Compound & Symmetry & Theory & Result & measured \\
\hline
BaGd₂PtO₅ & P4/mbm & r2SCAN meta-GGA & atomic volume 14.4 Å^3/atom & volume 14.40 Å³/atom (diffraction) \\
Ba₂BeBiN & P2₁/m & r²SCAN+rVV10 & crystal density 4.93 g/cm³; formation energy with respect to competing phases 191 meV/atom; energy of cohesion 4.13 eV atom⁻¹ & - \\